Computed values

With AM05, we obtain for MoCr2Al [Fm-3m] a formation energy of 0.00 eV/atom.
Calculations on tetragonal Mg$_{3}$Pt$_{2}$Au [P4/mmm] with DFT-r2SCAN yield a density of states within about 0.2 eV of the Fermi level of 0.238 states/eV per atom.
Calculations on hexagonal Zr$_{3}$Co$_{2}$In$_{3}$ [P$\bar{6}$2m] with DFT-r2SCAN (remark: without LO-TO splitting) yield a highest zone-center phonon of 214 cm-1.
With MACE-MPA-0 (machine-learned potential), we obtain for GeGa2O4 [Ama2] (remark: without LO-TO splitting) a highest zone-center phonon of 805 cm-1.
Calculations on cubic KLiTa$_{2}$O$_{6}$ [Fm$\bar{3}$m] with DFT-PBEsol yield a formation energy of -2.70 eV/atom.
With WC, we obtain for trigonal VNb$_{3}$C$_{2}$N$_{2}$ [P3m1] a computed band gap of 0.00 eV.
With DFT-PBEsol, we obtain for Sc4OSe3 [Cmmm] (remark: doubtful: the average over energy may be far from the value at the Fermi level itself, and can even change the other way) a density of states within about 0.2 eV of the Fermi level of 0.428 states/eV per atom.
Calculations on LaLuCu2O2Te2 [P4mm] with MACE-MPA-0+D3(BJ) (machine-learned potential) yield a formation energy of -1.92 eV/atom.
Calculations on TaNbWMo [I4/mmm] with r2SCAN+SOC yield a formation energy of -0.11 eV/atom.
With DFT-HSE06, we obtain for V5Mo [P4/mmm] a formation energy of -0.05 eV/atom.
With DFT (LDA), we obtain for monoclinic NaLiCdO$_{2}$ [C2/m] an electron effective mass of 0.30 m_e.
Calculations on Mg3HfZr2Ni6 [Immm] with DFT-PBEsol yield a density of states within about 0.4 eV of the Fermi level of 0.724 states/eV per atom, a shear modulus (Hill average) of 57.03 GPa, a Young's modulus (Hill average) of 149.8 GPa, a highest zone-centre vibration of the computed cell of 306.2 cm⁻¹, an energy of mixing from MgZrNi2 and MgHfNi2 in the Fm-3m structure of 0.333 meV/atom and a Poisson's ratio (Hill average) of 0.313.
With LDA (VWN), we obtain for PtTe2 [P-3m1] (remark: doubtful) a mean Fermi velocity of 5.089 10⁵ m/s.
With DFT-PBEsol, we obtain for trigonal In$_{6}$P$_{5}$Sb [P3m1] a lowest optical phonon at the zone centre (negative if imaginary) of 25.94 cm⁻¹, a mean lattice thermal conductivity at 300 K of 10.99 W/(m K), a lattice thermal conductivity across the c axis at 300 K of 13.45 W/(m K) and a mean lattice thermal conductivity at 300 K with a single isotope of each element of 11.04 W/(m K).
Calculations on W2MoS6 [Cm] (+2.4% biaxial strain in the (001) plane) with r2SCAN+D3(BJ) yield a lowest optical phonon at the zone centre (negative if imaginary) of 112.3 cm⁻¹.
Calculations on dhcp Pd (under uniaxial strain of -1.6% in the [11$\bar{2}$0] direction) with LAK yield a volume of 16.3 Å³/atom. When unstrained Pd (Fm-3m) is measured, the volume is 14.75 Å³/atom (diffraction).
With MS0, we obtain for cubic Ca$_{2}$SiGeO$_{6}$ [Fm$\bar{3}$m] a volume of 9.8 Å³/atom.
Calculations on MgLaLuSiO6 [R3] with DFT-PBEsol yield a mean electronic relative permittivity of 4.411, a long-wavelength refractive index (mean over directions) of 2.100 and a birefringence (extraordinary less ordinary index) of -0.032.
Calculations on rhombohedral Al$_{7}$As$_{5}$Sb$_{2}$ [R3m] with DFT-r2SCAN yield an electron effective mass of 0.34 m_e.
With r2SCAN+rVV10, we obtain for tetragonal Nb$_{2}$S [P4/nmm] (+3% strain along [110], no Poisson relaxation) a density of states within about 0.2 eV of the Fermi level of 0.621 states/eV per atom, an energy relative to the unstrained cell of 13.95 meV/atom and a uniaxial stress, positive in tension of 8.421 GPa.
Calculations on tetragonal In$_{2}$PbF$_{4}$ [I4/mmm] with DFT (LDA) yield a bulk modulus of 41 GPa.
Calculations on In3AlAs4 [P-43m] with DFT-PBEsol yield a volume of 26.7 Å³/atom.
With r2SCAN+D4, we obtain for orthorhombic AlAsO$_{4}$ [Cmcm] a volume of 10.3 Å³/atom. When AlAsO4 (P3121) is measured, the volume is 13.66 Å³/atom (diffraction).
With DFT-HSE06, we obtain for tetragonal KLiHgTe$_{2}$ [I$\bar{4}$m2] a computed smallest direct gap of 1.337 eV and a hole mass (harmonic mean over directions) of 0.297 m_e.
With DFT (LDA), we obtain for tetragonal IrPt$_{2}$Zn [P4/mmm] a volume of 14.0 Å³/atom.
Calculations on LaYTl2S4 [P2/m] (+2.4% biaxial strain in the (001) plane) with MS1 yield an energy relative to the unstrained cell of 8.167 meV/atom and a mean in-plane stress, positive in tension of 1.996 GPa.
With optB88-vdW, we obtain for monoclinic CaOF [C2/m] (remark: doubtful) a hole mass (harmonic mean over directions) of 8.422 m_e.
Calculations on trigonal MgYCu$_{2}$Ga$_{2}$ [P$\bar{3}$m1] with WC yield a density of states within about 0.2 eV of the Fermi level of 0.492 states/eV per atom.
Calculations on trigonal Ru$_{3}$Rh$_{2}$Pt [P3m1] with SevenNet-l3i5 (machine-learned potential) yield a shear modulus (Hill average) of 78.32 GPa, a Young's modulus (Hill average) of 214.8 GPa, an elastic constant C11 of 408.4 GPa, an elastic constant C12 of 237.2 GPa, an elastic constant C13 of 194.4 GPa and an elastic constant C33 of 429.0 GPa.
Calculations on triclinic MgCdZnS$_{3}$ [P1] (using the MgCdZnSe$_{3}$ cell parameters) with DFT-HSE06 yield a computed smallest direct gap of 2.722 eV.
With DFT-r2SCAN, we obtain for ZrPd3 [Pm-3m] a lowest optical phonon at the zone centre (negative if imaginary) of 134.6 cm⁻¹.
Calculations on spinel CuGa$_{2}$O$_{4}$ with DFT-r2SCAN (remark: doubtful: the cell's symmetry or starting geometry may have kept it from a lower structure) yield a volume of 10.3 Å³/atom.